Calculated properties

Task: estimate the LDA result for a neutral arsenic vacancy (next to 4 Ga) in InGa<sub>3</sub>As<sub>2</sub>Sb<sub>2</sub> (No. 156) (32-atom supercell at +1.6% equibiaxial strain parallel to (0001), pure elements as reservoirs) (remark: doubtful: it includes the strain energy of another functional's geometry).
Answer: formation energy 2.66 eV

Task: estimate the HSE result for Pb substituting for Bi in a sheet of GeBi2Te4 (under +1% of biaxial strain in its plane, 1 in 8) (remark: doubtful: the k-mesh, or the interpolation on it, may be too coarse).
Answer: work function Φ 5.50 eV

Task: estimate the PBE+D3(BJ) result for GaAl<sub>3</sub>As<sub>3</sub>Sb (010) (No. 8) (t<sub>film</sub> = 6.1 Å) (remark: doubtful: it includes the strain energy of another functional's geometry).
Answer: specific surface energy 0.89 J/m2

Task: estimate the GGA-PBEsol result for Cd<sub>6</sub>S<sub>3</sub>TeSe<sub>2</sub> (No. 157).
Answer: m<sub>e</sub>* 0.06 m_0

Q: What does r²SCAN give for TiNb<sub>2</sub>N<sub>3</sub> (No. 11)?
A: The D(E) averaged from about 0.4 eV below to about 0.4 eV above E<sub>F</sub> is 0.369 states/eV per atom.

In the lab, bulk InGaS3 (P61) shows a band gap of 2.73 eV (imaging spectroscopic ellipsometry).
Task: estimate the GGA-PBEsol result for the (010) surface of InGaS3 (Cc) (6.7 Å film).
Answer: theoretical smallest valence-to-conduction band gap at the same k-point 1.635 eV

Q: What does GGA-PBEsol give for Zr<sub>2</sub>CSn MAX phase (11-20) (t<sub>film</sub> = 5.0 Å)?
A: The specific surface energy is 2.11 J/m2.

Task: estimate the GGA-PBE result for ScZnInO4 (R3m).
Answer: unit-cell edge length a 3.429 Å, c 26.79 Å, crystal density 5.280 g/cm³, ⟨d<sub>NN</sub>⟩ 2.051 Å and minimum atomic pair distance r<sub>min</sub> 1.980 Å

Q: What does TPSS give for Ti<sub>6</sub>CN<sub>5</sub> (No. 10) (remark: doubtful: it includes the strain energy of another functional's geometry)?
A: The formation energy is -1.68 eV/atom.

Experimentally, bulk BiSb3Te6 (alloy, R-3m) has a band gap of 0.17 eV (FTIR absorption edge).
Task: estimate the LDA result for a freestanding sheet of BiSb<sub>3</sub>Te<sub>6</sub> (No. 6) (1-layer).
Answer: theoretical band gap 0.78 eV

Q: What does GGA-PBE give for Pb<sub>4</sub>S<sub>2</sub>SeTe (No. 10)?
A: The avg. distance from S to its 6 NNs is 3.031 Å.

Q: What does LDA give for a neutral selenium-on-molybdenum antisite in WMoSe<sub>4</sub> (No. 187) (supercell of 24 atoms) (remark: doubtful)?
A: The total spin moment m<sub>s</sub> of the cell is 0.454 μ_B and the maximum site-projected spin moment is 0.110 μ_B.

Q: What does BLYP give for a neutral lanthanum vacancy in LaIrSi<sub>3</sub> (No. 107) (supercell of 25 atoms)?
A: The D(E) averaged from about 0.4 eV below to about 0.4 eV above E<sub>F</sub> is 0.338 states/eV per atom.

Q: What does GGA-PBEsol give for In<sub>4</sub>GaP<sub>2</sub>Sb<sub>3</sub> (No. 8)?
A: The theoretical band gap is 0.00 eV.

Q: What does PBE0@PBE give for CdZnS<sub>2</sub> (11-20) (No. 160) (t<sub>film</sub> = 8.0 Å)?
A: The ionisation energy is 7.17 eV.

Q: What does PBE+D3(BJ) give for a (11-20)-oriented slab of InGaNAs (approximately 8 Å thick, indexed in the ordered unit cell, with Sb on the outermost As sites)?
A: The E<sub>vac</sub> − E<sub>CBM</sub> is 4.42 eV.